formula  symmetry  theory  bulk modulus [GPa]  observed
palmierite-type strontium orthovanadate  -  r2SCAN+rVV10  96  -
SnAlMg14  P-6m2  r2SCAN meta-GGA  43  -
RbSbS3  P2_1  r2SCAN+rVV10  19  -
rutile stannic oxide  -  r2SCAN meta-GGA  208  bulk modulus 212.3 GPa (single crystal, 298 K, ultrasonic pulse superposition)
ZnMo6Si  Pm-3  r2SCAN meta-GGA  252  -
Al2Cu2Se3S  C2  r2SCAN meta-GGA  76  -
HgCdSeS  R3m  r2SCAN meta-GGA  55  -
Ga9Co2Sc3  Immm  r2SCAN meta-GGA  105  -
Tl2ThTe3  C2/m  r2SCAN+rVV10  31  -
monoclinic silver antimony sulfide  C2/c  r2SCAN+rVV10  32  -
Ba2NiH5  I4mm  r2SCAN meta-GGA  39  -
Cu2AgPSe4  I-42m  r2SCAN meta-GGA  64  -
isoferroplatinum (Pt3Fe)  -  r2SCAN meta-GGA  250  -
LiCaP3O9  P-1  r2SCAN+rVV10  60  -
InTi6Sb  Amm2  r2SCAN meta-GGA  113  -
AlHg2CuS4  I-4  r2SCAN meta-GGA  71  -
double perovskite TiCa2SiO6  -  r2SCAN meta-GGA  218  bulk modulus 188 GPa (ultrasonic interferometry)
magnesium stannide  P-62m  r2SCAN meta-GGA  48  Mg2Sn (Fm-3m): bulk modulus 41.66 GPa (298 K, adiabatic)
Ti5Ni3  R-3m  r2SCAN+rVV10  158  -
CuCrO2  R-3m  r2SCAN+U  170  bulk modulus 156 GPa (3-layer polytype, powder, synchrotron XRD in diamond anvil cell)
CdAg2SiTe3Se  Cm  r2SCAN meta-GGA  45  -
BePt2Fe  I4/mmm  r2SCAN meta-GGA  221  -
MgLi2Br4  Cmmm  r2SCAN+rVV10  25  -
Na2BeF4  P21/c  r2SCAN meta-GGA  42  -